Simulation summary

HfAgSn (P-62m) was studied in PET-OMAD-S (machine-learned potential), where its ΔEf equals -0.2 eV atom⁻¹. Within SevenNet-l3i5 (machine-learned potential), InCuAl₂O₄ (#187) is found to have a ΔEf of -2.1 eV atom⁻¹. Within PBE+D3(BJ), W2Mo2SSe7 (Cm) (+0.75% biaxial strain in the (100) plane) is found to have a direction-averaged hole mass mh (harmonic mean) of 0.828 m_e, an E_strained − E_unstrained of 1.574 meV atom⁻¹ and a direction-averaged in-plane stress σip (positive for tension) of 1.706 GPa. ZrSn3O8 (P-4m2) (on the lattice of ZrTi3O8) was studied in r2SCAN, where its calculated Eg (direct) equals 4.243 eV. Mo₂Pt₃Pd (#25) (+2% (001) biaxial strain, out-of-plane dimension fixed) was studied in vdW-DF2, where its calculated energy band gap equals 0.0 eV. Within EAM (force field), WMoNi3Al7 (P312) (remark: doubtful: it relaxed to a cell whose proportions differ from the given one's by over 8%) is found to have a V/N of 15 Å³/atom. WMoS₄ (#160) (+3% [112̄0] uniaxial strain) was studied in GFN1-xTB (tight binding) (remark: doubtful: it relaxed to a cell whose proportions differ from the given one's by over 8%), where its V/N equals 17 Å³/atom. Within LAK, GeSc4Te7 (P-3m1) (-0.8% biaxial strain in the (0001) plane) is found to have a direction-averaged hole mass mh (harmonic mean) of 0.383 m_e. Within PET-OMat-S (machine-learned potential), Sn₃Si₅ (#25) is found to have a Hill shear modulus of 34.40 GPa, an E_Hill of 86.57 GPa, a VRH Poisson's ratio of 0.258, an empirical Vickers hardness estimate of 5.194 GPa, a longitudinal wave speed cL in a polycrystal of 5.126 km s⁻¹ and a transverse sound velocity vt of the polycrystalline aggregate of 2.927 km s⁻¹. Cd2SeTe (R3m) (+2% biaxial strain in the (0001) plane) was studied in r2SCAN+rVV10, where its V/N equals 32 Å³/atom. Within PBE, Sn₃Ge₂SiN₈ (#6) is found to have a V/N of 14 Å³/atom. When GaAs (F-43m) is measured, the shear modulus is 46.6 GPa and the Young's modulus is 120 GPa (zincblende). Within GFN1-xTB (tight binding), zinc-blende gallium monoarsenide is found to have a Hill shear modulus of 29.75 GPa, an E_Hill of 75.78 GPa and a relative energy vs. the wurtzite polymorph of -4.92 meV atom⁻¹. zirconium titanate (#8) ((010) in-plane biaxial strain of -2.4%) was studied in PBEsol, where its V/N equals 13 Å³/atom. Within vdW-DF-cx, RbGaH₄ (#119) is found to have a direction-averaged hole mass mh (harmonic mean) of 0.969 m_e. TlRbSn2I6 (P4/mmm) was studied in PBE+D3(BJ), where its V/N equals 47 Å³/atom. CuAu-ordered AlInAs₂ (#115) (-0.8% [110] uniaxial strain) was studied in PBEsol (remark: without LO-TO splitting), where its highest phonon wavenumber at q = 0 (without LO–TO splitting) equals 346 cm⁻¹.